Simulation summary

Q: What does DFT-r2SCAN give for CoMnN2 (space group I-42d)?
A: The largest site-resolved magnetic moment is 2.22 μ_B, the saturation magnetization is 0.00 T and the modulus of the electron spin polarization P(E_F) is 97 %.

Q: What does r²SCAN+rVV10 give for TiNa₂RbCsO₄ (space group Ima2, #46)?
A: The ΔE_f is -2.3 eV atom⁻¹.

Task: estimate the DFT-r2SCAN result for V₂Ti₃N₆ (space group P2₁/m, #11).
Answer: ΔE_f -1.4 eV atom⁻¹

Q: What does DFT-r2SCAN give for lithiated spinel TiLiO₂?
A: The largest site-resolved magnetic moment is 0.51 μ_B, the saturation magnetization is 0.00 T, the modulus of the electron spin polarization P(E_F) is 0.00 % and the energy of the lowest non-ferromagnetic order relative to the ferromagnetic state is -8 meV per magnetic atom.

Task: estimate the r²SCAN+rVV10 result for ZnGe₂I₆ (space group P-3m1, #164).
Answer: theoretical energy band gap 1.6 eV

Experimentally, Ni2B (I4/mcm) has a bulk modulus of 236.8 GPa (powder, high-pressure X-ray diffraction).
Task: estimate the DFT-r2SCAN result for Ni2B (space group I4/mcm).
Answer: incompressibility 277 GPa

Task: estimate the r²SCAN+rVV10 result for KEuSi (space group Cmcm).
Answer: cell volume per atom 38 Å3/atom

Task: estimate the DFT-PBEsol result for La2CoCuGe2N2 (space group P-4m2).
Answer: cell volume per atom 16 Å3/atom